formula	symmetry	system	functional	result	experiment
C15 HfFe2	Fd-3m	-	DFT-PBE	lattice constant a 6.994 Å	a = 7.028 Å (C15, 298 K)
Sb2Te3 (antimony telluride)	Pnma	-	PBE+D3(BJ)	lattice constant a 12.50 Å; lattice constant b 4.219 Å; lattice constant c 12.01 Å; density 6.565 g/cm³; mean distance to the nearest neighbour 2.912 Å; mean spacing of the layers 6.251 Å	Sb2Te3 (R-3m): density = 6.5 g/cm³ (300 K)
Bi2O2Se (bismuth oxyselenide)	I4/mmm	-	DFT-r2SCAN	lattice constant a 3.896 Å; lattice constant c 12.29 Å; density 9.414 g/cm³; mean distance to the nearest neighbour 2.516 Å; mean distance from Se to its 20 nearest neighbours 3.553 Å	a = 3.88, c = 12.16 Å (tetragonal layered)
Al2BP3	P3m1	substitutional lead impurity at the aluminum site (site 1 of 2), 1 in 8	DFT-r2SCAN	lattice constant a 3.669 Å; lattice constant c 9.311 Å; mean distance from the doped site to its 4 nearest neighbours 2.600 Å; change in volume per atom 2.960 %	-
AlGaInP3	P3m1	substitutional mercury impurity at the indium site, 1 in 4	DFT-PBEsol	lattice constant a 3.930 Å; lattice constant c 9.762 Å; mean distance from the doped site to its 4 nearest neighbours 2.496 Å; change in volume per atom -0.668 %	-
HfSSe	P2_1/m	-	PBE+D3(BJ)	lattice constant a 5.957 Å; lattice constant b 3.664 Å; lattice constant c 6.331 Å; density 6.959 g/cm³; mean distance to the nearest neighbour 2.577 Å; β of the conventional cell 90.68 °	-
GeTiO3	-	substitutional aluminum impurity at the germanium site in a sheet, 1 in 6	DFT-PBEsol	lattice constant a 4.998 Å; height between the outermost atoms 4.309 Å; mean distance from the doped site to its 3 nearest neighbours 1.815 Å; change in area per atom 0.636 %	-
NiSi3P4	Fmm2	substitutional arsenic impurity at the silicon site (site 2 of 2), under +0.75% of biaxial strain in the (110) plane, 1 in 12	DFT-PBEsol	lattice constant a 7.291 Å; lattice constant b 7.356 Å; lattice constant c 10.43 Å; mean distance from the doped site to its 4 nearest neighbours 2.378 Å; change in volume per atom 0.350 %	-
Ga4Al2P3As3	Cm	-	DFT-PBE	lattice constant a 6.863 Å; lattice constant b 11.89 Å; lattice constant c 6.530 Å	-
tetragonal lead titanate	-	substitutional hydrogen impurity at the oxygen site (next to 1 Ti), 5.56% H	DFT-PBEsol	lattice constant a 3.917 Å; lattice constant c 3.984 Å; mean distance from the doped site to its nearest neighbour 2.042 Å; change in volume per atom -2.886 %	-
Ge5SiN8	Pm	substitutional aluminum impurity at the germanium site (site 1 of 5), 1 in 10	DFT-PBE	lattice constant a 8.072 Å; lattice constant b 3.071 Å; lattice constant c 8.053 Å; mean distance from the doped site to its 4 nearest neighbours 1.864 Å; change in volume per atom 0.305 %	-
InCuAgPd	P3m1	-	DFT-PBE	lattice constant a 3.026 Å; lattice constant c 8.627 Å; density 9.529 g/cm³; mean distance to the nearest neighbour 2.735 Å; shortest distance between two atoms 2.705 Å	-
rock-salt HfN	Fm-3m	Zr substituting for Hf, 3.7% Zr	DFT-PBE	lattice constant a 4.550 Å; mean distance from the doped site to its 6 nearest neighbours 2.307 Å; change in volume per atom 0.102 %	-
Si4GeC2Sn	Cm	-	DFT-PBE	lattice constant a 6.269 Å; lattice constant b 3.619 Å; lattice constant c 12.12 Å; density 3.958 g/cm³; mean distance to the nearest neighbour 2.092 Å; mean distance from Ge to its 4 nearest neighbours 2.245 Å	-
K2PdCl4 (potassium tetrachloropalladate(II))	P4/mmm	substitutional bismuth impurity at the palladium site, 1 in 4	DFT-PBEsol	lattice constant a 7.130 Å; lattice constant c 4.003 Å; mean distance from the doped site to its 4 nearest neighbours 2.659 Å; change in volume per atom 1.896 %	-
SnHfS4	Imma	substitutional antimony impurity at the sulfur site (next to 1 Hf and 2 Sn), 1 in 16	DFT-PBE	lattice constant a 7.408 Å; lattice constant b 7.723 Å; lattice constant c 11.40 Å; mean distance from the doped site to its 3 nearest neighbours 2.495 Å; change in volume per atom 12.86 %	-